Simulation summary

[DFT (PBEsol)] rutile hafnium oxide (space group P4_2/mnm): effective mass of electrons = 0.72 m_e
[r2SCAN meta-GGA] gamma-TaNO, -1.6% biaxial strain in the (001) plane: harmonic average of the effective mass of holes over crystal directions = 1.008 m_e, energy difference ΔE with respect to the unstrained lattice = 11.32 meV per atom, half-trace of the in-plane stress tensor (compression negative) = -8.176 GPa
[GFN1-xTB (tight binding)] rock-salt TiN (space group Fm-3m), +1.5% biaxial strain in the (001) plane: energy difference ΔE with respect to the unstrained lattice = 5.587 meV per atom, half-trace of the in-plane stress tensor (compression negative) = 5.313 GPa
[DFT (PBEsol)] beta-quartz silica, +0.8% biaxial strain in the (0001) plane: calculated energy band gap = 5.51 eV; vs measured: unstrained SiO2 (hexagonal, P3121): band gap = 8.9 eV (direct)
[optB88-vdW] SrCu2O3 (space group Cmmm), at 4.5 GPa: calculated energy band gap = 0.00 eV
[DFT (PBE)] FeNiBP (space group Pm): DOS within ~0.2 eV of E_F = 0.570 states/eV per atom
[PET-OMat-S (machine-learned potential)] LaO (space group Fm-3m): volume = 17.2 Å³/atom
[DFT (PBEsol)] Co2HfSi2 (space group I4/mmm), +0.8% uniaxial strain along [001] (remark: without LO-TO splitting): maximum zone-center phonon frequency (no LO-TO splitting) = 529 cm-1
[GFN1-xTB (tight binding)] Al4PAs3 (space group I-42m): bulk modulus = 68 GPa
[MS2] CsCl-type CaHg: DOS within ~0.2 eV of E_F = 0.566 states/eV per atom, mean Fermi velocity ⟨v_F⟩ = 8.292 10⁵ m/s
[rev-vdW-DF2] MnFeBr6 (space group R3), +1.2% biaxial strain in the (0001) plane: calculated energy band gap = 0.00 eV
[HSE06@PBE] HfSnSi2O8 (space group I-4m2), -1.5% uniaxial strain along [001], other dimensions held: calculated energy band gap = 4.97 eV
[optB88-vdW] Zr5Al2C3 (space group R-3m), -1.5% uniaxial strain along [11-20]: DOS within ~0.2 eV of E_F = 0.306 states/eV per atom
[HSE06@PBE] sodium arsenide (space group Fm-3m), -1.5% uniaxial strain along [110], other dimensions held: calculated energy band gap = 0.89 eV
[PBE0@PBE] rock-salt silver chloride, -3% biaxial strain in the (110) plane: calculated energy band gap = 2.93 eV; vs measured: unstrained AgCl (Fm-3m): band gap = 3.0 eV
[DFT (PBE)] B3N2P (space group Imm2), +1.6% uniaxial strain along [100]: calculated min. direct gap = 0.959 eV